First-principles data

According to DFT-PBEsol, rock-salt ScSb (space group Fm-3m) has a ν_VRH of 0.275, a longitudinal sound speed in the polycrystalline material of 4.657 km s⁻¹, a transverse elastic wave velocity in the polycrystal of 2.595 km s⁻¹ and a Debye temperature from elastic wave velocities of 296.2 K.

At the DFT-PBEsol level, SiSn (space group P-6m2) (-2.4% biaxial strain in the (0001) plane) shows a C44 of 26.34 GPa, a strain-induced change in total energy of 15.20 meV/atom, an average in-plane stress (tensile positive) of -3.800 GPa, a ν_VRH of 0.290, a longitudinal sound speed in the polycrystalline material of 5.034 km s⁻¹ and a transverse elastic wave velocity in the polycrystal of 2.738 km s⁻¹.

According to rSCAN, NbZrC2 (space group P4/mmm) has an electronic DOS in a window of about ±0.4 eV centered on the Fermi energy of 0.290 states/eV per atom.

As measured, unstrained ZnAl2O4 (Fd-3m) has a volume of 9.44 Å³/atom (diffraction). At the rigid-ion Morse (force field) level, ZnAl2O4 spinel (space group Fd-3m) (+2.4% uniaxial strain along [001]) shows a V/N of 9.4 A^3/atom.